DFT results

Task: estimate the LDA result for the strontium nickel germanide SrNi2Ge2 (I4/mmm).
Answer: near-Fermi-level density of states (DOS, window half-width ≈ 0.2 eV) 0.629 states/eV per atom

Task: estimate the r²SCAN+D4 result for the indium antimonide InSb (Immm) (-1.5% (100) biaxial strain, out-of-plane dimension fixed).
Answer: near-Fermi-level density of states (DOS, window half-width ≈ 0.2 eV) 0.367 states/eV per atom and Fermi velocity averaged over the Fermi surface 13.66 10⁵ m/s

Q: What does GGA-PBE give for β-Co?
A: The near-Fermi-level density of states (DOS, window half-width ≈ 0.2 eV) is 1.128 states/eV per atom, the Fermi velocity averaged over the Fermi surface is 3.822 10⁵ m/s, the degree of spin polarisation around EF is -73.61 %, the highest spin moment of any atom is 1.685 Bohr magnetons, the modulus of rigidity (Hill average) is 99.38 GPa and the Young's modulus (Voigt–Reuss–Hill average) is 259.5 GPa.
Experiment gives it a Young's modulus of 199.7 GPa (β (fcc), 298 K). Experiment gives Co (cubic close-packed (fcc), nanocrystalline, Fm-3m) an ordered moment of 1.8 μB (film, 21.6 nm, for Co, 300 K, SQUID magnetometry). Experiment gives Co (hcp (A3), P63/mmc) a shear modulus of 79.92 GPa.

Q: What does TPSS give for AgYNF (P3m1)?
A: The near-Fermi-level density of states (DOS, window half-width ≈ 0.2 eV) is 0.295 states/eV per atom and the Fermi velocity averaged over the Fermi surface is 2.512 10⁵ m/s.

Q: What does r²SCAN+rVV10 give for AlBNP (P3m1)?
A: The near-Fermi-level density of states (DOS, window half-width ≈ 0.2 eV) is 0.126 states/eV per atom.

Q: What does LDA give for tetragonal CuMnAs (P4/nmm)?
A: The near-Fermi-level density of states (DOS, window half-width ≈ 0.2 eV) is 0.316 states/eV per atom and the highest spin moment of any atom is 3.110 Bohr magnetons.
In experiments on CuMnAs (tetragonal Cu2Sb type, P4/nmm), the ordered moment is 3.6 μB (film, for Mn, 300 K, neutron diffraction).

Q: What does r²SCAN+D3(BJ)-ATM give for Ag3Zn3Ge2 (Pmm2)?
A: The near-Fermi-level density of states (DOS, window half-width ≈ 0.2 eV) is 0.298 states/eV per atom.

Q: What does r²SCAN give for NbWS2Te2 (P3m1)?
A: The near-Fermi-level density of states (DOS, window half-width ≈ 0.2 eV) is 0.606 states/eV per atom.

Task: estimate the PW91 result for L10 TiRh.
Answer: near-Fermi-level density of states (DOS, window half-width ≈ 0.2 eV) 1.264 states/eV per atom and Fermi velocity averaged over the Fermi surface 3.514 10⁵ m/s

Task: estimate the r²SCAN result for tetrataenite (NiFe) (-4.5% (001) biaxial strain, out-of-plane dimension fixed).
Answer: near-Fermi-level density of states (DOS, window half-width ≈ 0.2 eV) 0.490 states/eV per atom, Fermi velocity averaged over the Fermi surface 5.844 10⁵ m/s, degree of spin polarisation around EF -47.98 %, highest spin moment of any atom 2.755 Bohr magnetons, energy relative to the unstrained structure 71.91 meV/atom and mean in-plane normal stress in the tension-positive convention -25.46 GPa
Measurements on unstrained NiFe (alloy, Fm-3m) find an ordered moment of 2.6 μB (for Fe, neutron diffuse scattering).

Q: What does revPBE give for the lead strontium ruthenium oxide PbSrRu2O6 (Imm2)?
A: The near-Fermi-level density of states (DOS, window half-width ≈ 0.2 eV) is 0.487 states/eV per atom, the degree of spin polarisation around EF is -37.32 % and the highest spin moment of any atom is 1.205 Bohr magnetons.

Task: estimate the GGA-PBEsol result for the Ag-Cu-Ni-Sn compound Ag4CuNiSn2 (Pm) ((010) plane strained biaxially by -3.6%).
Answer: near-Fermi-level density of states (DOS, window half-width ≈ 0.2 eV) 0.384 states/eV per atom, energy relative to the unstrained structure 23.03 meV/atom and mean in-plane normal stress in the tension-positive convention -6.468 GPa